Computed values

formula	symmetry	case	method	remark	result	expt.
rhombohedral Al2In3N5	R3m	fixed In3Ga2N5 cell	HSE06 hybrid DFT	-	computed lowest direct bandgap 1.287 eV	Al0.40In0.60N (alloy, P63mc): optical gap = 2.3 eV (film, 298 K, apparent gap, high residual carrier concentration, optical transmittance)
orthorhombic Cu2GeSe3	Imm2	-1% biaxial strain in the (001) plane	PET-OMat-S (machine-learned potential)	-	cell volume per atom 22.2 A^3/atom	unstrained Cu2GeSe3 (Cc): volume = 21.48 Å³/atom (293 K, diffraction)
γ-HMnO2	P21/c	+2.25% shear strain between [100] and [010]	DFT (PBEsol)	doubtful: the k-points may have missed a band edge, or a crossing of bands	computed bandgap energy 0.66 eV	-
rhombohedral Fe3GaO6	R3	-	DFT (PBEsol)	-	crystallographic density Dx 5.677 g cm⁻³; avg. NN distance rNN 1.915 Å; lattice parameter a 4.981 Å; length of lattice vector c 13.61 Å; mean Ga-site bond distance (CN = 6) 2.003 Å	-
tetragonal HfNbO4	P-4m2	under biaxial strain of -2% in the (001) plane	DFT (PBE)	-	energy difference ΔE with respect to the unstrained lattice 16.77 meV atom⁻¹; average in-plane normal stress (+ tensile, − compressive) -12.07 GPa	-
HfNbSn2S8	Cm	+1% biaxial strain in the (100) plane	PBE+D3(BJ)	-	lattice parameter a 23.47 Å; cell length b 3.608 Å; length of lattice vector c 6.474 Å; crystallographic density Dx 4.813 g cm⁻³; avg. NN distance rNN 2.515 Å; minimum first-shell distance around Hf 2.535 Å	-
Ga2SeS	P-6m2	-	GW (G0W0@PBE)	-	computed bandgap energy 2.04 eV	-
orthorhombic BiBrTe	Pnma	-	r2SCAN+D4	-	effective mass of electrons 0.27 m_e	BiBrTe (P3m1): electron mass = 0.16 m_e (in the basal plane, Shubnikov-de Haas oscillations)
monoclinic GeMoSi5W2	Cm	uniaxially strained by -3% along [001]	optB88-vdW	-	electronic DOS in a window of about ±0.2 eV centered on the Fermi energy 0.156 states/eV per atom; energy difference ΔE with respect to the unstrained lattice 14.28 meV atom⁻¹; uniaxial tensile stress (negative in compression) -10.66 GPa	-
HfSiC2	P63mc	-	DFT (PBE)	-	harmonic mean of the directional hole effective masses 0.415 m_e	-
trigonal AlO3Y	P3m1	-	DFT (PBE)	without LO-TO splitting	ω_max(Γ) 755 cm-1	-
BrGaS	-	ultrathin sheet, biaxial strain ε∥ = -0.5%	DFT (PBEsol)	-	minimum optical phonon frequency ω_min at the Γ point (imaginary modes negative) 51.92 cm-1	-